| Compound | Space group | System | Theory | Remark | Result | lab value |
|---|---|---|---|---|---|---|
| C4H12Cl6O4Ta2 | P-1 | - | HSE06+D3 | - | density 2.979 g cm⁻³; ⟨d_NN⟩ 1.458 Å; cell length a 6.438 Å; length of lattice vector b 7.044 Å; lattice parameter c 9.148 Å; average first-shell bond length around the Cl site 2.405 Å | a = 8.17, b = 9.062, c = 10.634 Å (100 K, X-ray diffraction, on the paper's own axes) |
| HfCuGe (hafnium copper germanide) | P6_3/mmc | - | DFT (r2SCAN) | doubtful | density 10.98 g cm⁻³; cell length a 4.082 Å; lattice parameter c 6.597 Å; average of the 3 shortest interatomic distances from the Ge site 2.357 Å | - |
| VGaF3 | Pm-3m | -2% biaxial strain in the (001) plane | hybrid DFT (HSE06) | - | density 4.270 g cm⁻³; ⟨d_NN⟩ 2.212 Å; shortest F nearest-neighbour distance 2.031 Å; first-shell F bond distance (max.) 2.093 Å; lattice strain Δd/d_0 of the (001) planes 0.975 % | - |
| Hg5S2SeTe2 | C2/m | - | DFT (r2SCAN) | - | density 9.381 g cm⁻³; ⟨d_NN⟩ 2.748 Å; cell length a 13.74 Å; length of lattice vector b 4.118 Å; lattice parameter c 10.12 Å; β (conventional cell) 120.0 ° | - |